* cubic antiperovskite Mg$_{3}$NAs, at 10 GPa: MS-B86bl average volume per atom 14 Å³/atom
* calcium ferrite-type SrIn$_{2}$O$_{4}$, -0.8% biaxial strain in the (001) plane: PET-MAD-S 1.6+D3(BJ) (machine-learned potential) average volume per atom 13 Å³/atom; vs observed: unstrained SrIn2O4 (Pnma): volume 13.10 Å³/atom (diffraction)
* CsKBaMnBr$_{6}$ (P3m1): hybrid DFT (HSE06) average volume per atom 42 Å³/atom
* NaLiNb$_{2}$O$_{4}$ (P-6m2), 2 + 2 superlattice: PET-MAD-S 1.6 (machine-learned potential) average volume per atom 10 Å³/atom
* zinc-blende InN: SCAN0 average volume per atom 15 Å³/atom; vs observed: InN (P63mc): volume 15.39 Å³/atom (diffraction)
* B19 MoPt: PET-MAD-S 1.6 (machine-learned potential) average volume per atom 15 Å³/atom
* Bi3AlTe6 (R3m): rVV10 average volume per atom 34 Å³/atom
* ordered Ge$_{0.25}$Si$_{0.75}$ (P3m1), at 8 GPa: DFT (PBEsol) average volume per atom 19 Å³/atom
* Zr$_{7}$NbPd$_{2}$ (Amm2): PET-MAD-S 1.6 (machine-learned potential) average volume per atom 21 Å³/atom
* Cd$_{2}$Hg$_{2}$SeS$_{3}$ (C2): PET-MAD-S 1.6 (machine-learned potential) average volume per atom 27 Å³/atom
* Zr$_{2}$Ti$_{2}$Pd$_{3}$PtSi$_{4}$ (Fmm2): DFT (r2SCAN) average volume per atom 18 Å³/atom
* LuNi$_{4}$Sn (Cmmm): WC average volume per atom 14 Å³/atom; vs observed: LuNi4Sn (F-43m): volume 14.18 Å³/atom (diffraction)
* BaAu$_{2}$Si (Pmmn): hybrid DFT (HSE06) average volume per atom 26 Å³/atom
* CdZn$_{6}$S$_{7}$ (R3m): hybrid DFT (HSE06) average volume per atom 21 Å³/atom
* Li$_{2}$BaCaSb$_{2}$ (P-3m1): DFT (r2SCAN) average volume per atom 28 Å³/atom
* ZrCdGa$_{2}$ (P4/mmm), at 1.5 GPa: DFT (LDA) average volume per atom 17 Å³/atom